Computed values

CdSiP2 (space group I-42d) / r²SCAN / volume 21.2 Å^3/atom
europium(II,III) sulfide (space group I-43d) / LDA / volume 20.5 Å^3/atom; vs measured: volume 20.52 Å³/atom (diffraction)
LuMnO3 (space group P63cm) / PBE+D3 / volume 11.9 Å^3/atom; vs measured: volume 12.04 Å³/atom (diffraction)
Tl3AsS4 (space group Pnma) / r2SCAN+D4 / volume 28.0 Å^3/atom; vs measured: volume 27.39 Å³/atom (diffraction)
orthorhombic PtSi (space group Pnma) / r²SCAN / volume 15.1 Å^3/atom; vs measured: volume 14.95 Å³/atom (diffraction)
monoclinic MoO2 (space group P21/c) / vdW-DF-cx / volume 10.9 Å^3/atom; vs measured: volume 10.96 Å³/atom (diffraction)
HfGeO4 (space group I41/a) / HSE06+D3 / volume 10.1 Å^3/atom; vs measured: volume 10.34 Å³/atom (diffraction)
Zr-Al compound Zr3Al (space group Pm-3m) / revPBE / volume 21.4 Å^3/atom; vs measured: volume 21.18 Å³/atom (diffraction)
Mn2Mo3O8 (space group P63mc) / HSEsol / volume 11.1 Å^3/atom; vs measured: volume 11.48 Å³/atom (293 K, diffraction)
tetraindium triselenide (space group Pnnm) / rev-vdW-DF2 / volume 28.2 Å^3/atom
B2 IrAl / revPBE / volume 13.9 Å^3/atom
Cs5P5Se12 (space group P-4) / PBE0 / volume 35.7 Å^3/atom; vs measured: volume 33.46 Å³/atom (292 K, diffraction)